Benchmark for C5H9N3S (P-1)

Volume. Calculations give 9.76 Å³/atom with r2SCAN+rVV10. Measurements give 10.62 Å³/atom (298 K, diffraction).